Calculated properties

| Crystal | Symmetry | System | Theory | Remark | Result | experimental value |
|---|---|---|---|---|---|---|
| CrTiNbN3 | P3m1, no. 156 | -1% (0001) biaxial strain | GGA-PBE | doubtful | near-Fermi-level density of states (DOS, window half-width ≈ 0.4 eV) 0.423 states/eV per atom; energy relative to the unstrained structure 2.912 meV per atom | - |
| Si8CGe7 | Amm2, no. 38 | under uniaxial strain of -1% in the [100] direction | GFN1-xTB (tight binding) | - | near-Fermi-level density of states (DOS, window half-width ≈ 0.4 eV) 0.085 states/eV per atom; energy relative to the unstrained structure 0.763 meV per atom; uniaxial stress (tension positive) -1.149 GPa | - |
| Ti4NiP | P4/mcc, no. 124 | +1.5% (100) biaxial strain | DFT-LDA | - | near-Fermi-level density of states (DOS, window half-width ≈ 0.4 eV) 1.053 states/eV per atom | - |
| MoAl5 | P6322, no. 182 | under uniaxial strain of -2% in the [0001] direction | r²SCAN | - | near-Fermi-level density of states (DOS, window half-width ≈ 0.4 eV) 0.183 states/eV per atom; energy relative to the unstrained structure 5.359 meV per atom; uniaxial stress (tension positive) -5.807 GPa | - |
| LaIrSi-type BaPtAs | - | - | MS2 | - | near-Fermi-level density of states (DOS, window half-width ≈ 0.4 eV) 0.415 states/eV per atom | - |
| NbWV2O8 | Cmm2, no. 35 | FM spin arrangement | DFT-LDA | - | near-Fermi-level density of states (DOS, window half-width ≈ 0.4 eV) 0.496 states/eV per atom; spin polarization around the Fermi energy 5.03 %; maximum local spin moment 0.925 μ_B | - |
| Hf2CN | Pm | +3.6% shear strain between [001] and [100] | r²SCAN | - | near-Fermi-level density of states (DOS, window half-width ≈ 0.4 eV) 0.210 states/eV per atom; energy relative to the unstrained structure 9.752 meV per atom; τ 7.254 GPa | - |
| ferberite (iron tungstate) | P2/c, no. 13 | - | GGA-PBE | - | near-Fermi-level density of states (DOS, window half-width ≈ 0.4 eV) 0.454 states/eV per atom; spin polarization around the Fermi energy -99.81 %; maximum local spin moment 3.557 μ_B | ordered moment = 4.75 μB (for Fe, at 30 K, by neutron diffraction, on a powder) |
| antimony (Sb) | Cmce, no. 64 | - | DFT-LDA | - | near-Fermi-level density of states (DOS, window half-width ≈ 0.4 eV) 0.266 states/eV per atom; largest normal-mode wavenumber at the simulation cell's Brillouin-zone center 156.1 cm^-1 | - |
| NbCo6Ge3Si3 | P6mm, no. 183 | +4.5% shear, axes [0001] and [1-100] | GGA-PBE | - | near-Fermi-level density of states (DOS, window half-width ≈ 0.4 eV) 0.658 states/eV per atom | - |
| Ge5Si6C5 | Cm | at 8 GPa | DFT-LDA | - | near-Fermi-level density of states (DOS, window half-width ≈ 0.4 eV) 0.147 states/eV per atom | - |
| BaSr2Ru3O9 | P4/mmm | -0.8% biaxial strain in the (100) plane | GGA-PBEsol | - | near-Fermi-level density of states (DOS, window half-width ≈ 0.4 eV) 0.805 states/eV per atom; energy relative to the unstrained structure 8.175 meV per atom; half-trace of the in-plane stress tensor (compression negative) 0.667 GPa | - |